DFT results

Crystal & Space group & Functional & Result & lab value \\
\hline
inverse trirutile V$_{2}$WO$_{6}$ & - & hybrid DFT (HSE06) & maximum magnitude of the atomic-sphere moment μ(V) 1.52 Bohr magnetons & ordered moment 0.9 μB (for V, neutron powder diffraction) \\
Zn$_{3}$SnS$_{2}$F$_{6}$ & P$\bar{3}$m1 & DFT (r2SCAN) & average volume per atom 15.1 Å³ per atom & - \\
KU$_{2}$Se$_{6}$ & Immm & r²SCAN+rVV10 & magnetization 0.20 T; electron spin polarisation at ε$_{F}$ 30 % & - \\
K$_{2}$GaAlTe$_{4}$ & I$\bar{4}$ & r²SCAN+rVV10 & electron effective mass m$_{n}$* (density of states) 2.3 m_0; effective conduction band density of states (300 K) 9e+19 cm⁻³; gap to the next-higher conduction band 0.90 eV; hole mass 0.55 m_0; effective hole mass for density of states calculations 0.56 m_0; VB effective density of states at 300 K 1.1e+19 cm⁻³ & - \\
Sc$_{4}$Rh$_{2}$PdCu & R$\bar{3}$m & DFT (r2SCAN) & spectral position of the reflectivity minimum 480 nm; reflectance at the dip 29 % & - \\
ZrSn & Pnma & DFT (r2SCAN) & ε″ (interband, 3 eV) 13; ε″ (interband, 5 eV) 14 & - \\
Ca$_{2}$IrC$_{2}$ & P$\bar{3}$m1 & DFT (r2SCAN) & L* 69; CIELAB red-green coordinate a* -4; b* coordinate in CIELAB colour space -5; CIE 1976 a,b chroma 6 & - \\
Ti5NbNi4 & P4/mmm & DFT (r2SCAN) & C11 228 GPa; C12 120 GPa; C13 132 GPa; C33 205 GPa; C44 54.0 GPa; C66 39.3 GPa & - \\